DFT results

Formula  Space group  System  experiment  Theory  Remark  Result
HgCd5S5Se  P31m, trigonal  -  -  PBEsol  -  Hill-averaged shear modulus G_H 16.66 GPa; modulus of elasticity (Hill average) 45.69 GPa; second-order elastic constant C11 82.89 GPa; second-order elastic constant C12 50.87 GPa; second-order elastic constant C13 43.38 GPa
NbScCS  R3m, rhombohedral  uniaxial [0001] strain of -0.8%  -  PBE  -  DOS within ~0.2 eV of E_F 0.300 states/eV per atom; mean Fermi speed 3.179 10⁵ m/s
ordered Hg0.25Zn0.75S  P3m1, trigonal  (10-10)-plane biaxial strain: -2%  -  MACE-MPA-0 (machine-learned potential)  -  volume 21.3 A^3/atom
trirutile Ta2ZnO6  -  uniaxial [110] strain of -2.4%  unstrained Ta2ZnO6 (Pbcn): volume = 11.32 Å³/atom (diffraction)  PET-OMat-S (machine-learned potential)  -  volume 11.7 A^3/atom
GaAl2PAs2  Imm2  -  -  PET-OMAD-S (machine-learned potential)  -  volume 22.0 A^3/atom
MnTiCa2O6  P4/mmm, tetragonal  -  -  PBE  not the ground state  volume 11.2 A^3/atom
PbNa  P4/mmm, tetragonal  -  -  PBE  -  mass density 6.579 g/cm3; avg. NN distance r_NN 3.435 Å; cell parameter a 3.483 Å; c 4.789 Å; ⟨d⟩ from the Pb site to its 12 NNs 3.451 Å
ordered CdS0.375Te0.625  P3m1, trigonal  -  -  PET-OMat-S (machine-learned potential)  -  volume 32.3 A^3/atom
orthorhombic NiTiSi  Pnma, orthorhombic  (100)-plane biaxial strain: -1.5%  unstrained NiTiSi (Pnma): volume = 13.19 Å³/atom (diffraction)  PBE  -  volume 13.0 A^3/atom
TiCl4  C2/c  -  TiCl4 (P21/c): volume = 29.62 Å³/atom (150 K, diffraction)  PBE+D3(BJ)  doubtful  volume 25.0 A^3/atom
CeLaFe4  F-43m  -  -  PBEsol  doubtful  heat of formation 0.02 eV per atom
Ga3InSc2N6  Cm, monoclinic  -  -  PBE0+D3(BJ)  -  calculated electronic band gap 2.88 eV
Bi5SbTe9  -  sheet  -  HSEsol  -  calculated minimum direct band gap 1.546 eV
V5HfCN5  P3m1, trigonal  -  -  MACE-MPA-0 (machine-learned potential)  without LO-TO splitting  top zone-centre optical mode 494 cm⁻¹
zinc-blende BP  F-43m  +1.5% biaxial strain in the (001) plane  -  LDA  -  energy relative to the unstrained structure 6.245 meV/atom; average in-plane normal stress (+ tensile, − compressive) 5.756 GPa
ordered Sn0.5Ge0.5S  Pmn21, orthorhombic  -  -  HSE06  -  calculated minimum direct band gap 1.768 eV
BSb  P63/mmc  -  -  rev-vdW-DF2  -  heat of formation 0.88 eV per atom
ordered MgGe0.5Si0.5N2  Pc, monoclinic  -  -  PBEsol  -  ε_s 9.0
NiCo5Fe6  Cmmm, orthorhombic  -  -  PBEsol  -  volume 11.0 A^3/atom
FeKTe2  C2/c, monoclinic  -  -  mBJ  -  net magnetic moment μ 0.00 μB per atom
LiNbSO  Pm  -  -  PBE  -  volume 16.1 A^3/atom
rock-salt ScN  -  -  volume = 10.94 Å³/atom (diffraction)  LDA  -  volume 10.9 A^3/atom
wurtzite-derived ZnSiN2  -  -  -  PBE  -  calculated electronic band gap 3.44 eV
cubic perovskite TiPbO3  -  -  -  GLLB-SC  doubtful  effective mass of electrons 0.87 m_e